First-principles data

Within r2SCAN, Ti4Tc2C5 in P-3m1 is found to have a phonon-limited resistivity at 300 K of 67.3 μΩ cm.

AcNiGe$_{3}$ in I4mm was studied in r2SCAN, where its phonon-limited resistivity at 300 K equals 13.9 μΩ cm.

Heusler YMgZn$_{2}$ was studied in r2SCAN, where its phonon-limited resistivity at 300 K equals 11.4 μΩ cm.

ZrCuSi in P4/nmm was studied in PBEsol, where its phonon-limited resistivity at 300 K equals 12.0 μΩ cm.

LaNi in Cmcm was studied in PBEsol, where its phonon-limited resistivity at 300 K equals 33.8 μΩ cm.

ThAsTe in I4/mmm was studied in PBEsol, where its phonon-limited resistivity at 300 K equals 67.0 μΩ cm.

Within PBEsol, ZrGeAs in P4/nmm is found to have a phonon-limited resistivity at 300 K of 18.9 μΩ cm.

LaRhC$_{2}$ in Amm2 was studied in r2SCAN, where its phonon-limited resistivity at 300 K equals 86.5 μΩ cm.

Within PBEsol, KSc$_{3}$Bi$_{2}$Te$_{2}$ in R$\bar{3}$m is found to have a phonon-limited resistivity at 300 K of 51.4 μΩ cm.

TaP (tantalum phosphide) in P$\bar{6}$m2 was studied in PBEsol, where its phonon-limited resistivity at 300 K equals 17.7 μΩ cm. As measured, TaP (I41md) has a resistivity of 77.98 μΩ cm (single crystal, in the basal plane, 300 K, dc transport in a PPMS).

Li7Pd2 in P-3m1 was studied in PBEsol, where its phonon-limited resistivity at 300 K equals 13.6 μΩ cm.

AgTaS2 in P63/mmc was studied in PBEsol, where its phonon-limited resistivity at 300 K equals 137.7 μΩ cm.